DFT results

Calculations on Ta2AlGe (Immm, no. 71) with PET-OMAD-S (machine-learned potential) (remark: without LO-TO splitting) yield a top optical phonon of 337 cm⁻¹. Calculations on a 2D slab of indium monoselenide (biaxially strained in plane by +2%) with PET-OMat-S (machine-learned potential) (remark: without LO-TO splitting) yield a top optical phonon of 208 cm⁻¹. With SevenNet-0 (machine-learned potential), we obtain for Ru4GeSi (P-6m2) (remark: without LO-TO splitting) a top optical phonon of 302 cm⁻¹. Calculations on TiF2Br2 (Cmmm, no. 65) ((010) biaxial strain, ε = -0.8%) with MACE-MPA-0+D3(BJ) (machine-learned potential) (remark: without LO-TO splitting) yield a top optical phonon of 386 cm⁻¹. Calculations on Mg2ZnO3 (Immm, no. 71) with DFT-PBE (remark: without LO-TO splitting) yield a top optical phonon of 476 cm⁻¹. Calculations on SrZrO2S (P4/mmm) with DFT-PBEsol (remark: without LO-TO splitting) yield a top optical phonon of 454 cm⁻¹. Calculations on ordered Ga0.2Al0.8As0.8P0.2 (R3m, no. 160) with MACE-MPA-0 (machine-learned potential) (remark: without LO-TO splitting) yield a top optical phonon of 409 cm⁻¹. With PET-OMAD-S (machine-learned potential), we obtain for half-Heusler YNiBi ((001) biaxial strain, ε = +3%) (remark: without LO-TO splitting) a top optical phonon of 181 cm⁻¹. Calculations on ordered Sn0.25Si0.25Ge0.5 (P-4m2, no. 115) (uniaxial strain ε = -2% along [100]) with GFN1-xTB (tight binding) (remark: without LO-TO splitting) yield a top optical phonon of 344 cm⁻¹. With PBE+D3(BJ), we obtain for TaSSe (P-6m2, no. 187) (remark: without LO-TO splitting) a top optical phonon of 387 cm⁻¹. Calculations on KInS2 (R-3m, no. 166) with DFT-PBEsol (remark: without LO-TO splitting) yield a top optical phonon of 281 cm⁻¹. With GFN1-xTB (tight binding), we obtain for InGa5As6 (P3m1, no. 156) (remark: without LO-TO splitting) a top optical phonon of 257 cm⁻¹. With SevenNet-l3i5+D3(BJ) (machine-learned potential), we obtain for gray arsenic (R-3m, no. 166) (uniaxial strain ε = -1.2% along [1-100]) (remark: without LO-TO splitting) a top optical phonon of 238 cm⁻¹. In experiments on unstrained As (R-3m), the highest zone-centre phonon is 255.7 cm⁻¹ (single crystal, Raman scattering at room temperature). With PET-OMat-S (machine-learned potential), we obtain for InLiZnS2 (I-4m2, no. 119) (remark: without LO-TO splitting) a top optical phonon of 411 cm⁻¹. Calculations on ThP2 (P4/nmm, no. 129) with MACE-MPA-0 (machine-learned potential) (remark: without LO-TO splitting) yield a top optical phonon of 286 cm⁻¹. Calculations on AuPdNi2 (I-4m2, no. 119) with PET-OMat-S (machine-learned potential) (remark: without LO-TO splitting) yield a top optical phonon of 216 cm⁻¹. With DFT-PBE, we obtain for ordered Ge0.5Si0.5O2 (Cmmm, no. 65) ((001) biaxial strain, ε = +0.8%) (remark: without LO-TO splitting) a top optical phonon of 831 cm⁻¹. With rev-vdW-DF2, we obtain for zinc dichloride (R-3m, no. 166) (remark: without LO-TO splitting) a top optical phonon of 251 cm⁻¹. With PET-MAD-S 1.6+D3(BJ) (machine-learned potential), we obtain for antimony tritelluride (Pnma, no. 62) (remark: without LO-TO splitting) a top optical phonon of 177 cm⁻¹. Measurements on Sb2Te3 (rhombohedral layered tetradymite type, R-3m) find a highest zone-centre phonon of 165.3 cm⁻¹ (single crystal, 300 K, Raman spectroscopy). Calculations on a 2D slab of gallium(II) selenide (uniaxially strained by +1.5% along a shortest lattice vector) with DFT-PBEsol (remark: without LO-TO splitting) yield a top optical phonon of 310 cm⁻¹. With PET-MAD-S 1.6+D3(BJ) (machine-learned potential), we obtain for SbAsF6 (Pm) (remark: doubtful: it relaxed to a cell whose proportions differ from the given one's by over 8%; without LO-TO splitting) a top optical phonon of 649 cm⁻¹. Calculations on Ba2BiTaO6 (Pmm2, no. 25) ((100) in-plane biaxial strain of +4.5%, no out-of-plane cell relaxation) with DFT-PBE (remark: without LO-TO splitting) yield a top optical phonon of 749 cm⁻¹. With PET-MAD-S 1.6 (machine-learned potential), we obtain for ordered In0.5Ga0.25Al0.25N (Cm, no. 8) (remark: without LO-TO splitting) a top optical phonon of 710 cm⁻¹. Calculations on zinc-blende AlP (F-43m) with DFT-PBE (remark: without LO-TO splitting) yield a top optical phonon of 426 cm⁻¹. As measured, it has a zone-centre TO phonon of 54.3 meV.